Within r2SCAN, a (001) slab of cubic Pt (Fm3̄m) (d_slab = 9.9 Å) is found to have a vacuum work function of 5.7 eV. Experiment gives Pt (Fm-3m) a work function of 5.65 eV (photoelectric effect and contact potential difference). Within PBE, the (010) surface of TiMoSi2 (P21/m) (4.0 Å film) is found to have a vacuum work function of 4.2 eV. Within PBEsol, the (10-10) surface of 1T-NiTe2 (P-3m1) (10.0 Å film) is found to have a vacuum work function of 4.8 eV. In the lab, NiTe2 (P-3m1) shows a work function of 4.5 eV (single crystal, (0001) face, 300 K, low-energy cutoff in two-photon photoemission). A (110) slab of cubic BaMg₂Tl (Fm3̄m) (d_slab = 10.8 Å) was studied in PBEsol, where its vacuum work function equals 2.4 eV. Within r2SCAN, a (101̄0) slab of hexagonal YAuSn (P6₃mc) (d_slab = 8.2 Å) is found to have a vacuum work function of 4.5 eV. Within revPBE, the (100) surface of RuIr (C2/m) (8.8 Å film) is found to have a vacuum work function of 5.3 eV. Within revPBE, the (0001) surface of hcp Cu (P63/mmc) (6.4 Å film) is found to have a vacuum work function of 4.7 eV. In experiments on Cu (Fm-3m), the work function is 4.48 eV (clean surface). Within PBEsol, the (11-20) surface of HfZrN2 (P-6m2) (4.8 Å film) is found to have a vacuum work function of 3.7 eV. Within PBE, the (11-20) surface of CoNiCu (P3m1) (5.0 Å film) is found to have a vacuum work function of 4.4 eV. Within LDA, a (100) slab of MnP-type NiGe (d_slab = 7.9 Å) is found to have a vacuum work function of 4.9 eV. Within vdW-DF2, a (101) slab of tetragonal Ni₂B (I4/mcm) (d_slab = 6.4 Å) is found to have a vacuum work function of 4.9 eV. A Zn_In center in a sheet of InGaSSe (1-in-9 replacement) was studied in PBE (remark: doubtful), where its vacuum work function equals 5.9 eV. Within PBEsol, a (110) slab of tetragonal TaRuNiAl (P4mm) (d_slab = 4.2 Å) is found to have a vacuum work function of 4.6 eV. Within MS2, the (001) surface of GaAl2 (C2/c) (11.5 Å film) is found to have a vacuum work function of 4.2 eV. Within PBEsol, a (001) slab of cubic NiSbSe (P2₁3) (d_slab = 6.0 Å) is found to have a vacuum work function of 4.6 eV. Within PBE, a (100) slab of monoclinic NbAs₂ (C2/m) (d_slab = 4.1 Å) is found to have a vacuum work function of 5.0 eV. A sheet of 4Hc-TaSe2 (P63mc) (4 layers) was studied in PBE+D3(BJ), where its vacuum work function equals 5.4 eV. Experimentally, TaSe2 (P63/mmc) has a work function of 5.5 eV (film, 4 layers, in-situ ultraviolet photoemission). A 2D sheet of rhombohedral NbS₂ (R3̄m) (2-layer stack) was studied in PBEsol, where its vacuum work function equals 5.4 eV. The (001) surface of RuCo6 (C2/m) (5.5 Å film) was studied in PBEsol, where its vacuum work function equals 4.3 eV. Within LDA, a film with its surfaces parallel to the (110) planes of PdHg (≈11 Å thick, Hg → In substitution at the outermost Hg sites) is found to have a vacuum work function of 4.7 eV. The (100) surface of CaBe2Ge2 (P4/nmm) (6.0 Å film) was studied in PBEsol+D3, where its vacuum work function equals 4.2 eV. The (001) surface of ZrB12 (Fm-3m) (11.1 Å film) was studied in PBEsol, where its vacuum work function equals 5.3 eV. Within PBEsol, a (112̄0) slab of AlB2-type TiB₂ (P6/mmm) (d_slab = 10.6 Å) is found to have a vacuum work function of 4.8 eV. Experiment gives TiB2 (P6/mmm) a work function of 4.08 eV (extrapolated to 0 K from linear high-temperature dependence). Within LDA, a 2D sheet of monoclinic HfTaSe₂Te₂ (Pm) (1 ML) (remark: doubtful) is found to have a vacuum work function of 5.1 eV.